| Compound | Space group | System | lab value | Functional | Remark | Result |
|---|---|---|---|---|---|---|
| MnFe2Ni3 | P2/m | (001) surface, 18.2 Å film | - | LDA | - | work function 4.96 eV |
| low cristobalite (SiO2) | - | (100) facet, 10.2 Å thin film | bulk SiO2 (amorphous, fused silica): band gap = 9.0 eV (298 K) | HSE06 | - | calculated band gap 3.80 eV |
| Ge2SiC | P3m1 | (11-20) surface, 5.3 Å film | - | r²SCAN+rVV10 | - | density of states within about 0.2 eV of the Fermi level 0.555 states/eV per atom |
| Sc6YN7 | C2/m | - | - | PET-MAD-S 1.6 (machine-learned potential) | - | shear modulus (Hill average) 156.6 GPa; Young's modulus (Hill average) 366.2 GPa; Poisson's ratio (Hill average) 0.170 |
| AlIn5N6 | P3m1 | point defect V_In× (site 2 of 5), 36-site supercell, all Δμ = 0 relative to the elemental phases | - | PBE | - | formation energy 6.00 eV |
| 2H-TaS2 | P63/mmc | neutral Ta vacancy, 24-atom cell | - | PBE+D3(BJ) | - | mean outward shift of the defect site's first shell of neighbours 0.048 Å; largest shift of a host atom 0.068 Å |
| O3-CrNaO2 | - | point defect S_O, 1 out of 14 | - | PBE | not the ground state | net spin moment of the cell 21 μB; largest spin moment on one atom 2.798 μB |
| 3R-MoSSe | R3m | atomically thin sheet, 2 ML | - | optB86b-vdW | doubtful | ionization potential 5.91 eV |
| PtTe2 | - | point defect P_Te in a sheet, 4.17% P doping | - | r²SCAN | - | height between the outermost atoms 2.909 Å; mean distance from the doped site to its 3 nearest neighbours 2.384 Å; change in area per atom -0.480 % |
| Mo4S5Se3 | Pm | - | - | PBE+D3(BJ) | - | mean distance from Se to its 3 nearest neighbours 2.520 Å |
| SnO2 | I-42d | - | SnO2 (P42/mnm): band gap = 3.6 eV (300 K, optical) | HSE06 | - | calculated widest gap near the Fermi level 4.016 eV; calculated gap between filled and empty levels 4.016 eV |
| AgMg | Pm-3m | - | volume = 16.85 Å³/atom (diffraction) | revPBE | - | volume 19.2 Å³/atom |
| PbGe9 | Cm | - | - | GFN1-xTB (tight binding) | - | density of states within about 0.4 eV of the Fermi level 0.107 states/eV per atom |
| CdI2-type HfSe2 | - | atomically thin sheet, 4 ML | - | LDA | doubtful: the gap is so narrow that the bands may be inverted | hole mass (harmonic mean over directions) 0.167 m_e |
| Pt2Ge | P31m | - | - | PBEsol | - | density of states within about 0.4 eV of the Fermi level 0.224 states/eV per atom |
| cuprite (Cu2O) | - | point defect V_Cu×, calculated in a cell of 48 atoms | - | PBE | - | mean outward shift of the defect site's first shell of neighbours -0.049 Å; largest shift of a host atom 0.053 Å |
| TiHfCN | R-3m | - | - | PBEsol | - | density of states within about 0.4 eV of the Fermi level 0.307 states/eV per atom |
| PtHfTe4 | C2/m | - | - | r²SCAN+rVV10 | doubtful: it includes the strain energy of another functional's geometry | energy of mixing from PtTe2 and HfTe2 in the P-3m1 structure 129.2 meV/atom |
| theta-Al2O3 | - | (001) facet, 16.5 Å thin film | bulk Al2O3 (R-3c): band gap = 9.0 eV | PBE | - | calculated smallest direct gap 2.827 eV |
| GaIn3TeSe3 | P3m1 | point defect Sb_Te, 1 out of 4 | - | PBE+D3(BJ) | doubtful: the moment doesn't fit the electron count, so bands are partly filled on this k-mesh | calculated gap between filled and empty levels 0.000 eV |
| HfSSe | P3m1 | atomically thin sheet, 2 ML | - | PBE+D3(BJ) | - | hole mass (harmonic mean over directions) 0.210 m_e |
| alpha-SnS | Pnma | atomically thin sheet, 3 ML | SnS (Pnma): ionisation energy = 4.71 eV (single crystal, 300 K, XPS) | LDA | - | ionization potential 4.66 eV |
| Au3CuBi2In2Sn | P3m1 | - | - | PBE | - | formation energy -0.07 eV/atom |
| PtIrGeSi | Pmn21 | (100) facet, 5.4 Å thin film | - | PW91 | - | density of states within about 0.2 eV of the Fermi level 0.413 states/eV per atom |